How well do first-principles methods describe HgC4N3H5Cl2 (P21/m)?

Volume. Calculations give 12.06 Å³/atom with r²SCAN+rVV10. Measurements give 12.69 Å³/atom (294 K, diffraction).